perovskite KZnF3 in Pm-3m, at 20 GPa by HSE06 → lattice constant a 3.851 Å, density 4.696 g/cm³, mean distance to the nearest neighbour 2.085 Å, shortest distance from K to its first shell of neighbours 2.723 Å, longest distance from K to its first shell of neighbours 2.723 Å, change in volume -15.89 % [observed: KZnF3 (cubic perovskite, Pm-3m) at ambient pressure: density 4.024 g/cm³ (295 K, X-ray density); KZnF3 (perovskite, Pm-3m) at ambient pressure: a = 4.06 Å (cubic or pseudocubic cell)]
ottemannite Sn₂S₃, -1.5% (001) biaxial strain by r2SCAN+rVV10 → lattice constant a 8.837 Å, lattice constant b 3.703 Å, lattice constant c 14.33 Å, density 4.726 g/cm³, mean distance to the nearest neighbour 2.559 Å, shortest distance from Sn to its first shell of neighbours 2.515 Å [observed: Sn2S3 (Pnma): a = 8.878, b = 3.751, c = 14.02 Å (diffraction, on the paper's own axes); unstrained Sn2S3 (ottemannite, Pnma): density 4.87 g/cm³ (synthetic)]
AlGe2Sb in I-42d, +1.6% biaxial strain in the (001) plane by HSE06 → lattice constant a 6.041 Å, lattice constant c 11.82 Å, density 4.528 g/cm³, mean distance to the nearest neighbour 2.560 Å, shortest distance from Ge to its first shell of neighbours 2.520 Å, longest distance from Ge to its first shell of neighbours 2.678 Å
PtGe₂ in Pnnm, #58, uniaxial strain ∥ [001]: +2.4% by r²SCAN → lattice constant a 5.723 Å, lattice constant b 6.198 Å, lattice constant c 3.027 Å, density 10.53 g/cm³, mean distance to the nearest neighbour 2.508 Å, shortest distance from Ge to its first shell of neighbours 2.504 Å [observed: PtGe2 (Pnnm): a = 5.779, b = 6.197, c = 2.914 Å (diffraction, on the paper's own axes)]